Computed values

[DFT-PBEsol] NbNiB2 (space group Pnma): density of states within about 0.4 eV of the Fermi level = 0.381 states/eV per atom
[HISS] NbGeTe₄, neutral germanium vacancy in a sheet, 36-atom supercell: density of states within about 0.4 eV of the Fermi level = 0.253 states/eV per atom
[DFT-PBEsol] B2 CaPd (remark: doubtful): mean Fermi velocity = 6.334 10⁵ m/s
[HISS] InGaP₂(010) (space group Cm), film thickness 4.0 Å: ionization energy = 6.19 eV
[DFT-PBEsol] gallium(III) oxide (Ga₂O₃) (space group Pbcn): volume = 9.4 Å³/atom; vs observed: Ga2O3 (C2/m): volume = 10.44 Å³/atom (273 K, diffraction)
[DFT-r2SCAN] Hf2Au2In (space group P42/mnm), Tl substituting for In, 1 in 8: density of states within about 0.4 eV of the Fermi level = 0.508 states/eV per atom
[DFT-HSE06] Ru₂Ni₃Al₂Si₃ (space group Amm2): density of states within about 0.4 eV of the Fermi level = 0.198 states/eV per atom
[r2SCAN+SOC] Ti₈Ta₆Al(0001) (space group R-3), film thickness 11.2 Å: calculated band gap = 0.00 eV
[DFT-HSE06] NbMoGe4 (space group C2/m), (100) surface, 12.5 Å film: work function = 4.20 eV
[DFT-HSE06] VW₂MoSi₈ (space group P4/mmm): density of states within about 0.4 eV of the Fermi level = 0.180 states/eV per atom
[HSE12] Y3Ag2Si4 (space group C2/m), Al substituting for Si (next to 2 Ag and 1 Si), 1 in 12: density of states within about 0.4 eV of the Fermi level = 0.279 states/eV per atom
[mBEEF] In₃Ga₂PSb₄ (space group R3m): calculated band gap = 0.00 eV
[DFT-HSE06] PTO (PbTiO₃) (space group C2/c), antimony-on-lead substitution (site 2 of 2), substitution level 1/8 (remark: doubtful: it includes the strain energy of another functional's geometry): substitution energy = 2.07 eV
[DFT-r2SCAN] Zr₃TiVN₅(010) (space group Imm2), film thickness 4.4 Å (remark: not the ground state): work function = 2.48 eV
[DFT-r2SCAN] MgCuSb (space group Cmc21), neutral Li interstitial, 24-atom cell, from the pure elements: defect formation energy = 0.43 eV
[DFT-PBEsol] Sc3InSi4O14 (space group R-3m): volume = 9.2 Å³/atom
[DFT-PBEsol] TaMnPt₂ (space group P4/mmm), neutral tantalum vacancy, 32-atom supercell: density of states within about 0.4 eV of the Fermi level = 0.527 states/eV per atom, spin polarisation near the Fermi level = -37.31 %, net spin moment of the cell = 19.47 μB, largest spin moment on one atom = 3.083 μB
[r2SCAN+D3(BJ)-ATM] ikunolite (Bi₄S₃), neutral bismuth vacancy (6-fold site), 28-atom supercell, Bi-rich conditions (remark: doubtful: it includes the strain energy of another functional's geometry): defect formation energy = 1.09 eV
[DFT-HSE06] cesium peroxide (CsO) (space group Cmce), (110) slab, film thickness 8.0 Å: mean distance to the nearest neighbour = 2.140 Å, distance between the film's outermost nuclei = 6.724 Å, shortest distance between two atoms = 1.473 Å
[DFT (LDA)] ScZrSnC(11-20) (space group P-6m2), film thickness 6.7 Å: density of states within about 0.2 eV of the Fermi level = 0.631 states/eV per atom
[DFT-HSE06] Mn₂Co₄Ga₂C, film, in (101) orientation,, thickness ≈ 8 Å, indices referred to the ordered cell, Fe substituted for the outermost Co (remark: doubtful): work function = 4.50 eV
[DFT-PBEsol] iron digermanide (FeGe₂), film, in (100) orientation,, about 9 Å thick, with tin in place of the outermost germanium: work function = 4.30 eV
[DFT-HSE06] BaScAuTe₃(001) (space group P2₁/m), film thickness 9.6 Å: surface energy = 0.25 J/m2
[DFT-PBEsol] CaTl₂I₄(100) (space group C2/m), film thickness 19.6 Å: mean distance to the nearest neighbour = 3.151 Å, distance between the film's outermost nuclei = 16.88 Å, shortest distance between two atoms = 3.022 Å
[DFT (LDA)] tau4-FeAl₃Si₂ (space group Pbcn), germanium-on-aluminum substitution (10-fold site), substitution level 1/12: substitution energy = 0.61 eV
[HISS] CaNbRh₂, film, in (110) orientation,, thickness ≈ 9 Å, indices referred to the ordered cell, Li substituted for the outermost Ca: density of states within about 0.2 eV of the Fermi level = 0.670 states/eV per atom
[DFT-HSE06] CuAl5, (110) film, about 9 Å thick ({111} on the underlying cubic axes), with Mg for the outermost Al: calculated band gap = 0.00 eV
[DFT-PBEsol] La₆Mn₂InGaS₁₄ (space group P3) (remark: not the ground state): net moment = 0.42 μB/atom
[DFT-r2SCAN] MgPdAu₆(100) (space group I4/mmm), film thickness 8.0 Å: surface energy = 1.20 J/m2
[DFT-r2SCAN] Cu3Au-type TaIr₃, zirconium-on-tantalum substitution, substitution level 1/8: density of states within about 0.4 eV of the Fermi level = 0.388 states/eV per atom
[rev-vdW-DF2] BaAgBiS3 (space group P21/m), (100) surface, 8.2 Å film: ionization energy = 5.00 eV
[DFT-PBEsol] Ni₆Cu₅Al (space group Immm): energy of formation = -0.11 eV/atom